DFT results

compound, space group, system, theory, remark, result, experiment
Mg6 Nb1 Pb3 V2, C2/m, on the lattice of Mg6Ti2NbPb3, vdW-DF-C09, -, calculated E_g 0.0 eV, -
Hf1 S5 Se1 Ti2, P3m1, -, rev-vdW-DF2, -, calculated E_g 0.0 eV, -
ordered Zr0.5Ti1.5N, Imma, at 8 GPa, PBEsol, without LO-TO splitting, highest Γ-point phonon frequency 669 cm⁻¹, -
MgCuInTe2S, Cm, -, evGW0@r²SCAN, -, calculated E_g 0.6 eV, -
InGa3P2Sb2, P3m1, "+3% biaxial strain in the (0001) plane, other dimensions held", PBEsol, -, wavenumber of the lowest-lying optical phonon at the Brillouin zone centre (negative if imaginary) 37.97 cm⁻¹, -
silicon ditelluride, Ibam, -0.75% biaxial strain in the (001) plane, r²SCAN+D3(BJ), -, a-axis length 6.723 angstrom; cell length b 9.483 angstrom; c 6.438 angstrom; mass density 4.585 g cm⁻³; avg. NN distance r_NN 2.522 angstrom; min. Si–1NN distance 2.522 angstrom, unstrained SiTe2 (phase not stated): density = 4.39 g/cm³
Pd2 V3, I4/mmm, -, PBEsol+SOC, -, "near-Fermi-level density of states (DOS, window half-width ≈ 0.2 eV) 0.938 states/eV per atom", -
Al2 As1 In2 Sb3, R3m, -, GAM, -, E_f 0.2 eV/atom, -
normal spinel magnesium orthostannate, -, -, PBEsol, -, calculated E_g 2.0 eV, -
Ti4GaPb, P-6m2, -, HSE06, -, compression modulus 126 GPa, -
As1 Au1 K1 Rb1, Ama2, -, r2SCAN, doubtful, mean clamped-ion dielectric constant 6.209; direction-averaged n(0) 2.492, -
Ag2 Hg1 S2 Se2 Si1, C2, -, PET-OMat-S (machine-learned potential), -, Hill shear modulus 16.15 GPa; VRH Young's modulus 43.15 GPa; Poisson's ratio (Voigt–Reuss–Hill average) 0.336; polycrystalline longitudinal sound velocity 3.415 km/s; polycrystalline shear wave velocity 1.697 km/s; Debye temperature from elastic constants 194.8 K, -
F4 H2 Hg1, C2/m, at 3 GPa, EV93, -, calculated lowest direct bandgap 3.002 eV, -
Se2 Te2 Ti1 W1, P3m1, on the lattice of NbWSe2Te2, SCAN+rVV10, -, "near-Fermi-level density of states (DOS, window half-width ≈ 0.2 eV) 0.264 states/eV per atom", -
ordered Al0.75Ga0.25O, C2, -, PBEsol, doubtful, electron band mass 0.86 m_0, -
Cs2 H4 Mg1, I4/mmm, -, r2SCAN, -, cell volume per atom 20 Å³ per atom, Cs2 H4 Mg1 (Pnma): volume = 23.59 Å³/atom (diffraction)